Within LDA, TaW₃Ni₂ (No. 65) is found to have an atomic volume of 14 A^3/atom.

HgInSb (No. 12) was studied in r2SCAN, where its atomic volume equals 27 A^3/atom.

Within PBEsol, RbScHf2O6 (P4/mmm) is found to have an atomic volume of 15 A^3/atom.

barium tungstate (BaWO₄) (No. 141) was studied in vdW-DF2, where its atomic volume equals 20 A^3/atom.

Within HISS, Zr₆Ge₂N (No. 162) (-2% isotropic strain within the (11-20) plane) is found to have an atomic volume of 20 A^3/atom.

When C6H7FO3 (P1) at ambient pressure is measured, the volume is 8.39 Å³/atom (150 K, diffraction). C₆H₇FO₃ (No. 1) (under 4 GPa) was studied in HSE06+D3, where its atomic volume equals 7 A^3/atom.

Within PET-OMat-S (machine-learned potential), BaFeS₂O₈ (No. 164) is found to have an atomic volume of 15 A^3/atom.

In the lab, K2CdPb (Ama2) shows a volume of 38.04 Å³/atom (diffraction). K₂CdPb (No. 63) was studied in PET-MAD-S 1.6 (machine-learned potential), where its atomic volume equals 40 A^3/atom.

RuSi₃O₈ (No. 71) was studied in SevenNet-l3i5 (machine-learned potential), where its atomic volume equals 9 A^3/atom.

In experiments on CsYbSe2 (P63/mmc), the volume is 30.84 Å³/atom (153 K, diffraction). CsYbSe₂ (No. 194) was studied in PET-OMat-S (machine-learned potential), where its atomic volume equals 32 A^3/atom.

Within PBEsol, Sr₄CaZn (No. 123) (-1.2% isotropic strain within the (001) plane) is found to have an atomic volume of 41 A^3/atom.

Within r2SCAN, TiGeO₄ (No. 12) is found to have an atomic volume of 11 A^3/atom.

La₈P₄Se₂S (No. 12) (-0.8% axial strain in the [010] direction) was studied in PBEsol, where its atomic volume equals 28 A^3/atom.

V6NiBi2 (P-62m) was studied in LDA, where its atomic volume equals 15 A^3/atom.

Within rev-vdW-DF2, TaCdI₄ (No. 12) (remark: doubtful: the cells may be in different spin or electronic states, so their differences needn't come from the stated change) is found to have an atomic volume of 34 A^3/atom.

Within PBEsol, Y3ScO6 (R-3) (at 4 GPa) is found to have an atomic volume of 14 A^3/atom.